{"compound": "CoIn5La", "space_group": "#123", "method": "HSE06", "DOS within ~0.4 eV of EF [states/eV per atom]": 0.342}
{"compound": "Sc5Ni4Zn", "space_group": "P4/mmm", "system": "(110) surface, 8.9 Å film", "method": "PBEsol", "work function Φ [eV]": 3.57}
{"compound": "AuCa2NPt", "space_group": "#123", "method": "r²SCAN", "lattice parameter a [angstrom]": 4.989, "cell parameter along the c axis [angstrom]": 3.859}
{"compound": "Al6Mo2Sc7Ti", "space_group": "#5", "method": "PBEsol", "remark": "doubtful: the average over energy may be far from the value at the Fermi level itself, and can even change the other way", "DOS within ~0.4 eV of EF [states/eV per atom]": 0.527}
{"compound": "FrKCl2", "space_group": "R-3m", "method": "PET-MAD-S 1.6+D3(BJ) (machine-learned potential)", "stiffness matrix element C44 [GPa]": 10.95, "Poisson's ratio (Voigt–Reuss–Hill average)": 0.288, "polycrystalline longitudinal sound velocity [km/s]": 2.604, "aggregate shear-wave velocity VS [km/s]": 1.421, "Debye temperature (elastic) [K]": 141.2}
{"compound": "BiSe5Y6", "space_group": "#12", "system": "(010) surface, film thickness 18.4 Å", "method": "LDA", "DOS within ~0.2 eV of EF [states/eV per atom]": 0.483}
{"compound": "AsP", "space_group": "#12", "method": "SevenNet-0 (machine-learned potential)", "remark": "doubtful: it includes the strain energy of another functional's geometry", "enthalpy of formation [eV per atom]": 0.05}
{"compound": "Zr8Au", "space_group": "I4/mmm", "system": "(100) surface, 14.3 Å film", "method": "BEEF-vdW", "remark": "doubtful: it includes the strain energy of another functional's geometry", "surface formation energy [J/m²]": 1.87}
{"compound": "stibnite S3Sb2", "system": "Hf_Sb (3-fold site), on 1 of 16 sublattice sites", "method": "r²SCAN+D3(BJ)", "lattice parameter a [angstrom]": 11.19, "b-axis lattice constant [angstrom]": 3.919, "cell parameter along the c axis [angstrom]": 10.88, "⟨dNN⟩ (dopant site, 3-fold coordination) [angstrom]": 2.593, "relative change in volume per atom [%]": -2.944}
{"compound": "AlB2", "space_group": "P6/mmm", "system": "Rh substituting for Al, 1 in 18", "method": "PBEsol", "remark": "doubtful", "substitutional energy [eV]": 0.34}
{"compound": "NbPd2", "space_group": "#71", "method": "HSE06", "DOS within ~0.4 eV of EF [states/eV per atom]": 0.493}
{"compound": "Ga5ScZn", "space_group": "#123", "system": "neutral V_Ga (12-fold site), 28-site supercell", "method": "HSE06", "DOS within ~0.4 eV of EF [states/eV per atom]": 0.296}
{"compound": "CLa6N2", "space_group": "#2", "method": "LDA", "DOS within ~0.2 eV of EF [states/eV per atom]": 0.776}
{"compound": "PSb", "space_group": "#2", "system": "ultrathin sheet, 1-layer slab", "method": "HISS+SOC", "DOS within ~0.2 eV of EF [states/eV per atom]": 0.099}
{"compound": "Nb2Ni6Ta5", "space_group": "#166", "system": "(10-11) surface, film thickness 4.2 Å", "method": "r²SCAN", "work function Φ [eV]": 4.30}
{"compound": "IrNi4Zn5", "space_group": "#123", "method": "PBEsol", "remark": "without LO-TO splitting", "highest Γ-point phonon frequency [cm⁻¹]": 250}
{"compound": "K2Te3", "space_group": "#62", "system": "Ba_K, on 1 of 16 sublattice sites", "method": "r²SCAN", "lattice parameter a [angstrom]": 16.25, "b-axis lattice constant [angstrom]": 10.10, "cell parameter along the c axis [angstrom]": 4.749, "⟨dNN⟩ (dopant site, 8-fold coordination) [angstrom]": 3.626, "relative change in volume per atom [%]": 0.353}
{"compound": "Ir2Ta", "space_group": "#65", "method": "PBEsol", "bulk modulus K [GPa]": 333}
{"compound": "AsSb2SeTe", "space_group": "#12", "method": "vdW-DF2", "remark": "doubtful: it includes the strain energy of another functional's geometry", "enthalpy of formation [eV per atom]": 0.02}
{"compound": "Au3Pd3V2", "space_group": "#69", "method": "SevenNet-0 (machine-learned potential)", "enthalpy of formation [eV per atom]": -0.12}
{"compound": "CSi11", "space_group": "#115", "system": "neutral V_Si (site 5 of 6), Si-rich case, periodic cell with 48 atoms", "method": "BEEF-vdW", "remark": "doubtful: it includes the strain energy of another functional's geometry", "E_f [eV]": 3.12}
{"compound": "Ba3In2Sn3", "space_group": "#11", "method": "GAM", "DOS within ~0.4 eV of EF [states/eV per atom]": 0.550}
{"compound": "Ba6Pt2Au", "space_group": "P-31m", "system": "(10-10) surface, 20.5 Å film", "method": "BEEF-vdW", "remark": "doubtful: it includes the strain energy of another functional's geometry", "surface formation energy [J/m²]": 0.50}
{"compound": "C2PSiZr4", "space_group": "#187", "method": "r²SCAN", "lattice parameter a [angstrom]": 3.404, "cell parameter along the c axis [angstrom]": 12.79, "density ρ [g/cm³]": 5.795, "avg. NN distance rNN [angstrom]": 2.444, "separation of the closest pair of atoms [angstrom]": 2.337}
{"compound": "HfMg2Zn3", "space_group": "#123", "method": "HSE06", "DOS within ~0.2 eV of EF [states/eV per atom]": 0.310}
{"compound": "beta-HgS", "space_group": "#216", "system": "Ag_Hg, on 1 of 27 sublattice sites", "method": "r²SCAN", "lattice parameter a [angstrom]": 5.918, "⟨dNN⟩ (dopant site, 4-fold coordination) [angstrom]": 2.513, "relative change in volume per atom [%]": -0.569}
{"compound": "NbRh", "space_group": "#10", "system": "Cu_Rh (site 2 of 2), on 1 of 12 sublattice sites", "method": "HSE12s", "remark": "doubtful: the cell isn't fully relaxed", "DOS within ~0.4 eV of EF [states/eV per atom]": 0.441}
{"compound": "CdK2O4Pb", "space_group": "#10", "system": "neutral Pb_Cd, 32-site supercell", "method": "r²SCAN", "average outward displacement of the defect's nearest neighbors [angstrom]": 0.101, "maximum change in position of a host atom [angstrom]": 0.112}
{"compound": "Br2Cl4Rb2Zr", "space_group": "#87", "system": "Hf_Zr, on 1 of 4 sublattice sites", "method": "evGW@r²SCAN", "theoretical maximum bandgap in the neighbourhood of the Fermi energy [eV]": 6.769, "theoretical highest occupied to lowest unoccupied eigenvalue gap [eV]": 6.769, "lab value": "undoped Br2Cl4Rb2Zr (alloy, Fm-3m): optical gap 3.78 eV (optical band gap)"}
{"compound": "Al2BInN4", "space_group": "#111", "system": "neutral Li_i, 64-atom supercell, elemental reference states", "method": "PBEsol", "E_f [eV]": 1.23}
{"compound": "Nb2Ru5Ti3", "space_group": "#123", "system": "(101) surface, film thickness 6.0 Å", "method": "r²SCAN", "DOS within ~0.2 eV of EF [states/eV per atom]": 0.938}
{"compound": "Cu2Ta3", "space_group": "#139", "system": "W_Ta (14-fold site), W doping level: 16.7%", "method": "LDA", "DOS within ~0.4 eV of EF [states/eV per atom]": 0.536}